Computed values

rhombohedral MgCdZnWO6 (R3)
functional: HSE06 hybrid DFT
calculated direct band gap: 4.441 eV

rhombohedral Cu2SnBr6 (R-3), at 2 GPa
functional: r2SCAN+D3(BJ)
lowest optical-branch frequency at the BZ center (negative for an imaginary mode): 42.36 cm-1

hexagonal PtIr2Cu3 (P-6m2), +2.25% biaxial strain in the (0001) plane
functional: r2SCAN meta-GGA
lowest optical-branch frequency at the BZ center (negative for an imaginary mode): 43.27 cm-1

rhombohedral CsKBrI (R3m)
functional: PBEsol+SOC
remark: doubtful
hole effective mass (harmonic mean over directions): 1.381 m0

orthorhombic In4GaAsSb4 (Imm2), at 1.5 GPa
functional: HSE06 hybrid DFT
calculated direct band gap: 0.356 eV

Cu2Se (Pn-3m)
functional: r2SCAN meta-GGA
highest phonon frequency at q = 0 for the cell used in the calculation: 336.0 cm-1

hexagonal Mn2N (P6_3/mmc)
functional: r2SCAN meta-GGA
mean atomic volume: 8.6 Å^3/atom

trigonal Ti3S2Se4 (P3m1)
functional: optB88-vdW
mean atomic volume: 21.7 Å^3/atom

rhombohedral NaRhF6 (R-3), -1.6% biaxial strain in the (0001) plane
functional: r2SCAN meta-GGA
total magnetic moment per atom: 0.25 μB per atom

LiTiIrSn (F-43m), on the lattice of LiHfIrSn
functional: HSE06 hybrid DFT
calculated direct band gap: 2.066 eV

CoCu4In (F-43m)
functional: PET-OMat-S (machine-learned potential)
remark: not the ground state
formation energy: 0.18 eV per atom

orthorhombic CaLaAgSeTe2 (Cmcm)
functional: r2SCAN meta-GGA
hole effective mass (harmonic mean over directions): 0.541 m0

tetragonal Au5Cu4 (I4/mmm)
functional: r2SCAN meta-GGA
electronic DOS in a window of about ±0.2 eV centered on the Fermi energy: 0.265 states/eV per atom

PdAu2Zn2 (R-3m), at 6 GPa
functional: SevenNet-0 (machine-learned potential)
remark: without LO-TO splitting
highest Γ-point phonon frequency: 160 cm-1

rhombohedral SrPbSe2 (R-3m)
functional: PET-OMat-S (machine-learned potential)
lowest optical-branch frequency at the BZ center (negative for an imaginary mode): 50.73 cm-1

orthorhombic MgCd2HgTe4 (Amm2)
functional: GGA-PBEsol
hole effective mass (harmonic mean over directions): 0.173 m0
isotropic shear modulus μ (Hill approximation): 13.36 GPa
VRH Young's modulus: 36.06 GPa
VRH Poisson's ratio: 0.350
longitudinal acoustic velocity (polycrystalline average): 3.143 km/s

Ta2RuCu (Cmmm)
functional: GGA-PBEsol
lowest optical-branch frequency at the BZ center (negative for an imaginary mode): 89.26 cm-1

rhombohedral GaN (R3m), at 7.5 GPa
functional: HSE06 hybrid DFT
mean atomic volume: 11.0 Å^3/atom
experiment: GaN (P63mc) at ambient pressure: volume = 11.52 Å³/atom (diffraction)

HfSi2S6 (P-31m)
functional: r2SCAN+D3(BJ)
electron effective mass m*: 0.54 m0

hexagonal RbAlPH (P6_3mc)
functional: SCAN
mean atomic volume: 21.5 Å^3/atom

tetragonal CeFeGe3 (I4mm), +1% uniaxial strain along [001]
functional: EV93
remark: doubtful: the average over energy may be far from the value at the Fermi level itself, and can even change the other way
electronic DOS in a window of about ±0.2 eV centered on the Fermi energy: 1.048 states/eV per atom

hexagonal PtZnIn2 (P6_3/mmc)
functional: r2SCAN+SOC
formation energy: -0.28 eV per atom

trigonal MgZn7SSe7 (P3m1)
functional: r2SCAN meta-GGA
electron effective mass m*: 0.15 m0

rhombohedral TaMo6 (R-3m), +2% biaxial strain in the (0001) plane
functional: r2SCAN meta-GGA
calculated bandgap energy: 0.00 eV